How well do first-principles methods describe ThSiO4 (P21/c)?

Formation energy: calculated: HSE -3.471 eV/atom; r²SCAN -3.614 eV/atom; r²SCAN+rVV10 -3.668 eV/atom | measured: -2111 kJ/mol, or -3.646 eV per atom (formation enthalpy, by oxide melt solution calorimetry); -2110.8 kJ/mol, or -3.6462 eV/atom (formation enthalpy, huttonite, 298.15 K)
Volume: calculated: HSE 12.36 Å³/atom; r²SCAN+rVV10 12.32 Å³/atom; r²SCAN 12.44 Å³/atom | measured: 12.34 Å³/atom (100 K, diffraction); 12.38 Å³/atom (diffraction)
Density: calculated: HSE 7.25 g/cm³; r²SCAN 7.21 g/cm³; r²SCAN+rVV10 7.28 g/cm³ | measured: 7.18 g/cm³ (huttonite (monazite group), calculated from X-ray cell); 7.1 g/cm³ (huttonite (monazite group), natural mineral); 7.2 g/cm³ (β, monazite type (huttonite), synthetic, from α-ThSiO4 at 1400 C)